Simulation summary

## InHf2N [P6_3/mmc]
r2SCAN results
shear elastic modulus: 97 GPa
modulus of elasticity: 241 GPa

## MnHgCl4 [R-3m]
r²SCAN+rVV10 results
shear elastic modulus: 9 GPa
modulus of elasticity: 24 GPa

## Gd2Te5 [Cmcm]
r2SCAN results
shear elastic modulus: 20 GPa
modulus of elasticity: 51 GPa

## AgZr4N2 [Cmcm]
r2SCAN results
shear elastic modulus: 91 GPa
modulus of elasticity: 233 GPa

## Sc3GeTe2 [Fddd]
r2SCAN results
shear elastic modulus: 45 GPa
modulus of elasticity: 112 GPa

## Ti3ZrN4 [Pm-3m]
r2SCAN results
shear elastic modulus: 183 GPa
modulus of elasticity: 452 GPa

## Mn3(SeO3)4 [P-1]
r²SCAN+U+rVV10 results
shear elastic modulus: 16 GPa
modulus of elasticity: 41 GPa

## SnCdSc [Cmmm]
r²SCAN+rVV10 results
shear elastic modulus: 40 GPa
modulus of elasticity: 101 GPa

## ThK2F6 [P-62m]
r²SCAN+rVV10 results
shear elastic modulus: 24 GPa
modulus of elasticity: 62 GPa

## La2CaTe3 [P-3m1]
r²SCAN+rVV10 results
shear elastic modulus: 25 GPa
modulus of elasticity: 65 GPa

## Mn2CuO5 [C2/c]
r²SCAN+U+rVV10 results
shear elastic modulus: 100 GPa
modulus of elasticity: 258 GPa

## Ti4GeSb2 [I4/mcm]
r2SCAN results
shear elastic modulus: 56 GPa
modulus of elasticity: 140 GPa

## Mo2K2O7 [P-1]
r2SCAN results
shear elastic modulus: 16 GPa
modulus of elasticity: 41 GPa

## TiHf3N2 [C2/m]
r2SCAN results
shear elastic modulus: 118 GPa
modulus of elasticity: 294 GPa

## YSeBr [Pmmn]
r2SCAN results
shear elastic modulus: 13 GPa
modulus of elasticity: 32 GPa

## Ir4Rh [I4/m]
r²SCAN+rVV10 results
shear elastic modulus: 232 GPa
modulus of elasticity: 576 GPa

## Y3C [P-3m1]
r²SCAN+D4 results
shear elastic modulus: 31 GPa
modulus of elasticity: 78 GPa

## Cd4HoCa [P6/mmm]
r2SCAN results
shear elastic modulus: 31 GPa
modulus of elasticity: 76 GPa

## Sn15GaCu48 [Fmm2]
r2SCAN results
shear elastic modulus: 46 GPa
modulus of elasticity: 123 GPa

## Ga4GeSb2Se [I-42m]
r²SCAN+rVV10 results
shear elastic modulus: 35 GPa
modulus of elasticity: 87 GPa

## CrP2O7 [P21]
r²SCAN+U results
shear elastic modulus: 46 GPa
modulus of elasticity: 112 GPa

## VFe [Fd-3m]
r2SCAN results
shear elastic modulus: 111 GPa
modulus of elasticity: 272 GPa
measured: VFe (Pm-3m): shear modulus 65.6 GPa (ultrasonic pulse-echo)

## Au8Rh [I4/mmm]
r²SCAN+rVV10 results
shear elastic modulus: 20 GPa
modulus of elasticity: 58 GPa

## Mo2CeSi2C [P4/mmm]
PBEsol results
shear elastic modulus: 106 GPa
modulus of elasticity: 268 GPa

## CdSnO3 [Pnma]
r2SCAN results
shear elastic modulus: 83 GPa
modulus of elasticity: 216 GPa

## OsIn24As7Te24 [Cm]
r²SCAN+rVV10 results
shear elastic modulus: 17 GPa
modulus of elasticity: 43 GPa

## Zr8C3N2 [C2/m]
r2SCAN results
shear elastic modulus: 97 GPa
modulus of elasticity: 243 GPa

## CuHf15Ge16 [Cm]
PBEsol results
shear elastic modulus: 58 GPa
modulus of elasticity: 152 GPa

## alpha-RbN3
r2SCAN results
shear elastic modulus: 10 GPa
modulus of elasticity: 27 GPa

## IrCo7 [Fm-3m]
r2SCAN results
shear elastic modulus: 106 GPa
modulus of elasticity: 272 GPa

## FeRe3 [I4/mmm]
r2SCAN results
shear elastic modulus: 143 GPa
modulus of elasticity: 373 GPa

## Sc16MgCo24Ir7 [C2/m]
r2SCAN results
shear elastic modulus: 53 GPa
modulus of elasticity: 143 GPa